Calculated properties

Compound & Space group & Case & Functional & Remark & Result & experiment \\
\hline
Cd2In2O5 & P-3m1 & 2D form, 1 layer thick & PBE+D4 & - & E_vac − E_CBM 7.00 eV & - \\
(110)-oriented tetragonal zircon bismuth vanadate surface & - & film thickness 10.5 Å & SevenNet-0 (machine-learned potential) & - & specific surface energy 0.46 J/m2 & - \\
CaMg2Bi2 & P-3m1 & - & WC & - & theoretical lowest direct bandgap 0.518 eV & - \\
NbTa2VSe8 & P-1 & - & hybrid DFT (HSE06) & not the ground state & largest on-site spin moment 2.246 Bohr magnetons & - \\
(111)-oriented antifluorite potassium selenide surface & - & film thickness 4.3 Å & HSE06@PBE & - & theoretical lowest direct bandgap 2.893 eV & - \\
HfNbZr4Ti2Si8 & Pm & - & DFT (PBE) & - & density of electronic states g(E) within roughly 0.4 eV on either side of the Fermi level 0.379 states/eV per atom; E_mix (ref. HfZr2TiSi4 and NbZr2TiSi4, both Pm) -4.115 meV/atom & - \\
(10-10)-oriented ditantalum nitride surface & P-3m1 & film thickness 10.8 Å & DFT (PBE) & - & work function Φ 4.02 eV & - \\
NaCl-type potassium iodide & - & - & DFT (PBEsol) & - & V/N 42.7 A^3/atom & volume 43.78 Å³/atom (diffraction) \\
MgIn5 & - & slab model of the (10-10) surface, approximately 10 Å in thickness, {11-20}-oriented in the parent hexagonal frame, silver in place of the outermost indium & DFT (PBE) & doubtful & density of electronic states g(E) within roughly 0.2 eV on either side of the Fermi level 0.310 states/eV per atom & - \\
BaZnAsF & P4/nmm & (100) surface, 8.4 Å film & SevenNet-l3i5 (machine-learned potential) & - & specific surface energy 0.40 J/m2 & - \\
quartz (silica) & P3121 & (0001)-oriented surface, film thickness 5.5 Å & DFT (PBE) & - & theoretical energy gap 3.43 eV & bulk SiO2 (quartz, P3121): band gap 9.0 eV (approximate) \\
(010)-oriented ordered Ge0.25Si0.75 surface & Imm2 & H-passivated thin film, t = 19.2 Å & HSE06@PBE & - & ionization potential (IP) 4.66 eV & - \\